Calculated properties

half-Heusler TiCoSb (F-43m); r2SCAN; density ρ: 7.57 g/cm³; E_hull (compound itself excluded from the hull): -280 meV atom⁻¹; cohesive energy: 4.64 eV/atom
RhIrO4 (P21/c); r²SCAN, for the best-conducting or the mean polarisation (remark: above a zero of ε1 at 1.44 eV that is too damped to count); energy of the lowest-lying plasmon mode for the most conducting or the mean polarization: 9.96 eV
hexagonal CFO3Y (P-6m2); r2SCAN; density ρ: 3.11 g/cm³; cohesive energy: 6.36 eV/atom
ThNCl (P4/nmm); r2SCAN; off-diagonal fraction κ_OD/κ_L at 300 K (BTE, r2SCAN): 2 %; lattice thermal conductivity anisotropy ratio κ_max/κ_min at 300 K (BTE, r2SCAN): 6.01; lowest principal lattice thermal conductivity at 300 K from the phonon Boltzmann equation with r2SCAN force constants: 1.83 W/(m K); average frequency-normalised phonon linewidth at 300 K (Boltzmann transport, r2SCAN): 1.6 %; largest principal value of the r2SCAN BTE lattice thermal conductivity tensor at 300 K: 11.01 W/(m K); phonon mean free path at which the normalized cumulative κ_L reaches 0.5 (BTE with r2SCAN, T = 300 K): 14.8 nm
cubic ClLi3O (Pm-3m); r²SCAN+rVV10; EFG asymmetry parameter η at Li: 0.00; lithium-7 quadrupolar coupling: 0.615 MHz
cubic Fe2MnPd (Fm-3m); r2SCAN; net magnetization: 2.53 μB per atom
hexagonal GeS (P63mc); r2SCAN; ion-clamped dielectric constant: 5.46; min. optical phonon freq. (Γ point): -13 1/cm; highest phonon frequency at Γ with the non-analytical term correction: 391 1/cm; vs experiment: GeS (Pnma): electronic permittivity 14.8 (along c)
tetragonal Cr4Ga2HfMg (P4/mmm); r²SCAN+rVV10; m_e*: 1.16 mₑ
triclinic ClF6HSi (P1); HSE06; theoretical minimum direct energy gap: 5.30 eV
cubic Na3NbS4 (I-43m); r²SCAN+D3; theoretical E_P at the smallest direct gap: 1.43 eV
TiCu2P (Cmcm); r2SCAN; volume: 12.7 A^3/atom
hexagonal Ir2ThZn3 (P6/mmm); r2SCAN; net magnetization: 0.00 μB per atom
trigonal CaNb2O6 (P-3); HSE06; net magnetization: 0.00 μB per atom
tetragonal FeS2Tl (P42/mmc); r²SCAN+rVV10; m_e*: 1.32 mₑ
RbIn(OH)4 (C2); r2SCAN; net magnetization: 0.00 μB per atom
B2 AlSc (Pm-3m); PBEsol; enthalpy of formation: -0.47 eV/atom
cubic B3F12K2Na (P213); r²SCAN+rVV10; net magnetization: 0.00 μB per atom
orthorhombic S3SiSr (Cmce); r²SCAN+rVV10; net magnetization: 0.00 μB per atom
tetragonal Ca3CrN4 (P-421c); the Bethe-Salpeter equation (on r²SCAN's bands); BSE-calculated electron–hole binding energy of the lowest-lying spin-singlet exciton: 0.196 eV; energy separation from S_1 to the first bright excitonic state: 0.000 meV; first bright exciton's total oscillator strength: 0.41 per nm³; first bright exciton's oscillator strength in its most strongly absorbed polarisation: 0.6 per nm³
Li4NH (R-3m); r2SCAN; theoretical minimum direct energy gap: 1.93 eV
rhombohedral BaHfS6Sb2 (R3); r2SCAN; volume: 27.5 A^3/atom
SrBe2Br6 (C2/m); rev-vdW-DF2; enthalpy of formation: -1.38 eV/atom
triclinic O3U (P-1); r²SCAN+D4; enthalpy of formation: -3.23 eV/atom; vs experiment: O3U (γ): formation enthalpy -292.4 kcal/mol, or -3.17 eV/atom (298 K, solution calorimetry)
tetragonal BaCu6P2 (P4/mmm); r²SCAN+rVV10; spin polarization P of the electric current (P < 0 for minority spin): 0.0 %; root-mean-square band velocity at E_F: 6.27 10⁵ m/s; minimum plasma frequency over all directions: 3.70 eV; resistivity–mean free path product: 17.1 10⁻¹⁶ Ω m²; (ρλ)_min (best transport axis): 15.0 10⁻¹⁶ Ω m²; resistivity–mean free path product along the least favorable axis: 23.5 10⁻¹⁶ Ω m²
LiIrB (Fddd); r2SCAN; net magnetization: 0.00 μB per atom
monoclinic Be2K2S4Te (C2/m); r²SCAN+rVV10; static k value: 14.9
tetragonal O2Tl3Y2 (I4/mmm), wavelength: 633, thickness: 10; r²SCAN+rVV10, from the optical spectrum; ω_p,intra: 5.43 eV
NaZrMnH6 (F-43m); r2SCAN; density ρ: 4.20 g/cm³; E_hull (compound itself excluded from the hull): -28 meV atom⁻¹; cohesive energy: 3.01 eV/atom
rhombohedral BaClKS (R3m); vdW-DF-cx; density ρ: 3.13 g/cm³; E_hull (compound itself excluded from the hull): 77 meV atom⁻¹
tetragonal GeHRhY (P4/nmm); r2SCAN; density ρ: 7.34 g/cm³; E_hull (compound itself excluded from the hull): -20 meV atom⁻¹; cohesive energy: 4.86 eV/atom; total DOS at the Fermi energy: 0.36 per eV per atom
YMgIr4 (F-43m); linear response in PBEsol; electron-phonon coupling parameter λ_el-ph: 1.40
orthorhombic Ba2F2Se3Si (Pnma); HSE06; theoretical minimum direct energy gap: 3.70 eV